Computed values

Au2SnO4 (P-1, triclinic) | r²SCAN+rVV10 | volume per atom 13 Å^3/atom
CuGaMoO5 (Pca21, orthorhombic) | r²SCAN+rVV10 | volume per atom 11 Å^3/atom
GaSi (P-3m1, trigonal) | r2SCAN meta-GGA | volume per atom 22 Å^3/atom
Co3In3P4 (Pm, monoclinic) | r²SCAN+rVV10 | volume per atom 16 Å^3/atom
calcium scandate (P-6, hexagonal) | r2SCAN meta-GGA | volume per atom 12 Å^3/atom [measured: CaSc2O4 (Pnma): volume = 12.20 Å³/atom (diffraction)]
AuIn2Sn (P-3m1, trigonal) | GGA-PBEsol | volume per atom 25 Å^3/atom
CoSc2VN4 (P1) | r2SCAN meta-GGA | volume per atom 10 Å^3/atom
RePdP2 (Pnnm, orthorhombic) | r²SCAN+rVV10 | volume per atom 16 Å^3/atom
ScNb3Mn4Be4 (Pmm2, orthorhombic) | r2SCAN meta-GGA | volume per atom 13 Å^3/atom
Ca2Gd2O5 (C2/m, monoclinic) | r2SCAN meta-GGA | volume per atom 16 Å^3/atom
HoTi2Al (P-1, triclinic), non-spin-polarized | r2SCAN meta-GGA | volume per atom 20 Å^3/atom
Ir3Pt2P2 (R-3m, rhombohedral) | r²SCAN+rVV10 | volume per atom 15 Å^3/atom
MgCr2Te4 (Fd-3m) | r²SCAN+rVV10 | volume per atom 28 Å^3/atom
GeIr2O5 (Cc, monoclinic) | r2SCAN meta-GGA | volume per atom 11 Å^3/atom
AlSiO2(BO3) (P-1) | r²SCAN+rVV10 | volume per atom 10 Å^3/atom
BiGeSe4 (P63/mmc) | r²SCAN+rVV10 | volume per atom 25 Å^3/atom
RuIr3O8 (Immm, orthorhombic) | r2SCAN meta-GGA | volume per atom 11 Å^3/atom
Sr2Co2ScN3 (P2/m, monoclinic) | r2SCAN meta-GGA | volume per atom 16 Å^3/atom
Nb5Sn3 (I4/mcm) | r2SCAN meta-GGA | volume per atom 19 Å^3/atom
calcium oxide (F-43m, cubic) | r2SCAN meta-GGA | volume per atom 18 Å^3/atom [measured: CaO (Fm-3m): volume = 13.91 Å³/atom (diffraction)]
Rb3Y2(AsO4)3 (C2, monoclinic) | r2SCAN meta-GGA | volume per atom 16 Å^3/atom
Mn2CoZn (P4/nmm, tetragonal) | r2SCAN meta-GGA | volume per atom 13 Å^3/atom
Co2NbSi (Cmc21, orthorhombic) | r2SCAN meta-GGA | volume per atom 13 Å^3/atom
CaZn2O3 (Pnma, orthorhombic) | r2SCAN meta-GGA | volume per atom 13 Å^3/atom
Li3ScF6 (P-3c1, trigonal) | r²SCAN0 | volume per atom 10 Å^3/atom
LaThMnCuP2O2 (P4/nmm, tetragonal) | r2SCAN meta-GGA | volume per atom 17 Å^3/atom
LaYGa2O6 (Ibca, orthorhombic) | r2SCAN meta-GGA | volume per atom 13 Å^3/atom
SnNb2O5 (Pmmm, orthorhombic) | r²SCAN+rVV10 | volume per atom 12 Å^3/atom
Rb2AuBi (Cmcm, orthorhombic) | r2SCAN meta-GGA | volume per atom 40 Å^3/atom
Zr2As2Te (R-3m, rhombohedral) | r²SCAN+rVV10 | volume per atom 23 Å^3/atom
CaCdVO3Te (P21) | r2SCAN meta-GGA | volume per atom 20 Å^3/atom
InGa3Se6 (P21, monoclinic) | r²SCAN+rVV10 | volume per atom 26 Å^3/atom